Simulation summary

r2SCAN meta-GGA predicts that BiLaLu₂O₆ (#31) has a heat of formation of -3.15 eV per atom.

the learned potential PET-OMATPES, at its own relaxed structure and not DFT's predicts that Li2Co2P3O11 (P1) has a volume V after geometry optimisation with a machine-learned force field of 10.21 A^3/atom, an E_f (MLIP energies, MLIP-relaxed geometries) of -2.106 eV per atom and a MLIP energy above competing phases (MLIP-relaxed structures) of 64 meV per atom.

HSE06 hybrid DFT gives half-Heusler HfPtSn a calculated energy band gap of 1.23 eV.

r2SCAN meta-GGA predicts that YGeSi (Cmcm) has a B_0 of 83 GPa.

HSEsol gives HLaSe (#194) a heat of formation of -1.77 eV per atom.

r2SCAN meta-GGA predicts that CoFe2V3O8 (R-3m) has a ρ of 5.13 g/cm^3, an E_compound − E_competing phases of 21 meV per atom, a cohesive energy of 5.74 eV per atom and a DOS at E_F of 0.14 per eV per atom.

r²SCAN+D4 predicts that Cl₅H₅N₂Si₃ (#1) has a volume of 19.8 A^3/atom.

r2SCAN meta-GGA gives InPt₂Sc₂ (#127) a volume of 19.0 A^3/atom.

r²SCAN with independent particles and HSE06's gap, where absorption reaches 1 per μm predicts that Sr2NiH4 (C2/c) (gap: HSE06, wavelength: 480, thickness: 500) (remark: by direct transitions alone, 0.05 eV above the indirect gap) has a photon energy at which the absorption coefficient reaches 1 μm⁻¹ of 1.89 eV.

HSE06 hybrid DFT predicts that KSbS2 (Cc) has a calculated min. direct gap of 2.53 eV. In the lab, KSbS2 (C2/c) shows a band gap of 1.67 eV (polycrystal, 300 K, database entry flagged as not calculated).

DFT (PBE) gives Cl₆NbTl (#15) a volume of 33.4 A^3/atom.

DFT (PBE) gives Er₂Ge₂Mg (#127) a volume of 21.9 A^3/atom.

PBE+U gives MnCrO₄ (manganese chromate) (#63) a largest atomic magnetic moment of 4.17 Bohr magnetons, a saturation magnetic polarisation J_s of 0.71 T and an energy change from FM to the most stable non-FM ordering of 1 meV per magnetic atom. As measured, Mn0.5Cr0.5O2 (alloy, orthorhombically distorted rutile, CaCl2 type, Pnnm) has a saturation moment per atom of 0.107 μB.

r²SCAN+rVV10 gives GeRb₂Se₃ (#12) a −ΔE_rxn for O₂ uptake of 4.44 eV per molecule and a relative mass taken up as O₂ in the first step of 1.9 %.

r²SCAN+rVV10 gives NaMo2O4 (P-1) a ρ of 5.59 g/cm^3 and a cohesive energy of 5.59 eV per atom.

r2SCAN meta-GGA gives H2SiO2 (P6122) a total magnetic moment per atom of 0.00 μ_B/atom.

r2SCAN meta-GGA predicts that Fe(OH)2Cl (P-421m) has a heat of formation of -1.19 eV per atom.

r²SCAN+rVV10 gives AsHfTe (#71) a ρ of 9.50 g/cm^3, an E_compound − E_competing phases of 1 meV per atom, a cohesive energy of 5.01 eV per atom and a DOS at E_F of 0.11 per eV per atom.

DFT (PBE) predicts that Ge₂MgY₂ (#127) has a ρ of 5.12 g/cm^3, an E_compound − E_competing phases of -45 meV per atom, a cohesive energy of 4.27 eV per atom and a DOS at E_F of 0.30 per eV per atom.

r2SCAN meta-GGA gives Zn(OH)₂·H₂O (#7) a heat of formation of -1.16 eV per atom.

r²SCAN+U predicts that Cr₂LiMn₃O₈ (#1) has a ρ of 4.57 g/cm^3.

HSE06 hybrid DFT predicts that AcOBr (actinium oxybromide) (#129) has a heat of formation of -3.16 eV per atom.

r²SCAN+rVV10 predicts that Cs2Ac(N3)Te2 (P-3m1) has a ρ of 4.50 g/cm^3, an E_compound − E_competing phases of 68 meV per atom and a cohesive energy of 4.08 eV per atom.

r²SCAN+rVV10 gives BrF₂ISr₂ (#99) a heat of formation of -3.29 eV per atom.